Computed values

- 3C-SiC [F-43m]: PET-MAD-S 1.6 (machine-learned potential) mean atomic volume 10.3 Å³ per atom [measured: volume = 10.35 Å³/atom (diffraction)]
- Pb4SOSeTe [P2/m, no. 10]: MACE-MPA-0 (machine-learned potential) mean atomic volume 28.3 Å³ per atom
- InGaP2 [P3m1]: PBE mean atomic volume 23.6 Å³ per atom
- ZnGeO3 [Cm]: rigid-ion Morse (force field) mean atomic volume 10.8 Å³ per atom
- Fe [Fm-3m, no. 225]: EAM (force field) mean atomic volume 12.2 Å³ per atom [measured: volume = 11.58 Å³/atom (diffraction)]
- Al6AsP2Sb3 [P31m, no. 157]: PBEsol mean atomic volume 25.0 Å³ per atom
- Hf2SiGe [Pmmm]: PBE mean atomic volume 18.4 Å³ per atom
- antiferrodistortive SrTiO3: MACE-MPA-0 (machine-learned potential) mean atomic volume 12.2 Å³ per atom [measured: volume = 11.84 Å³/atom (diffraction)]
- ordered Ni2Ge0.5Si0.5 [Pmn21, no. 31]: PBEsol mean atomic volume 11.1 Å³ per atom
- B2 FeCo [Pm-3m, no. 221]: MACE-MPA-0 (machine-learned potential) mean atomic volume 11.7 Å³ per atom [measured: volume = 11.66 Å³/atom (diffraction)]
- rhombohedral BaTiO3 [R3m, no. 160]: PBEsol mean atomic volume 12.7 Å³ per atom [measured: volume = 12.83 Å³/atom (diffraction)]
- ordered K0.5Li0.5NbO3 [C2, no. 5]: SevenNet-l3i5 (machine-learned potential) mean atomic volume 14.6 Å³ per atom